First-principles data

1. orthorhombic Hf₃CN₂ (Immm), (010) surface plane, d_slab = 4.6 Å: PBEsol work function 2.13 eV
2. tetragonal ordered CuS₀.₅Te₀.₅ (P4mm), ultrathin sheet, 4 monolayers: PBE+D3(BJ) cleavage energy 0.87 J/m²
3. cubic cobalt antimony sulfide (CoSbS) (P2₁3): revPBE theoretical smallest direct gap 0.769 eV [observed: CoSbS (Pbca): band gap 0.69 eV (polycrystal, Arrhenius slope of the intrinsic resistivity above 700 K)]
4. orthorhombic InVSe₄ (Pmn2₁), ultrathin sheet, 1L: LDA (remark: doubtful: it includes the strain energy of another functional's geometry) formation energy -0.35 eV per atom
5. Li₂VAlO₄, film, in (100) orientation,, thickness: approx. 10 Å, indexing: ordered cell, substitution: Co for outermost V: HSE03 electron affinity 3.87 eV
6. tetragonal dimanganese arsenide (Mn₂As) (P4/nmm), neutral Mn monovacancy (13-fold site), simulation box of 24 atoms: PBEsol mean outward shift of the defect site's first shell of neighbours 0.007 Å, largest shift of a host atom 0.080 Å
7. rhombohedral TiSn₂Se₆ (R3̄), neutral interstitial Li, relative to the pure elements, supercell of 36 atoms: PBE+D3(BJ) formation energy -2.28 eV
8. tetragonal ordered Ge₀.₅Si₀.₅O₂ (P4̄2₁m), (100) surface plane, d_slab = 8.7 Å: revPBE electron affinity 5.38 eV
9. rock-salt scandium nitride (Fm3̄m): vdW-DF2 longitudinal speed of sound in a polycrystal 9.484 km/s, transverse speed of sound in a polycrystal 5.886 km/s, elastic Debye temperature 840.8 K [observed: Debye temperature 721 K]
10. YNbO4 (P21): LAK (remark: doubtful: it includes the strain energy of another functional's geometry) formation energy -3.44 eV per atom
11. Hf2GeSiO8 (I-4), Ta substituting for Hf (site 1 of 2), 1 in 4: AM05 theoretical widest gap near the Fermi level 3.557 eV, theoretical gap between filled and empty levels 0.348 eV
12. L12 LiAu₃, (111) surface plane, d_slab = 4.6 Å: PBEsol surface energy 0.91 J/m²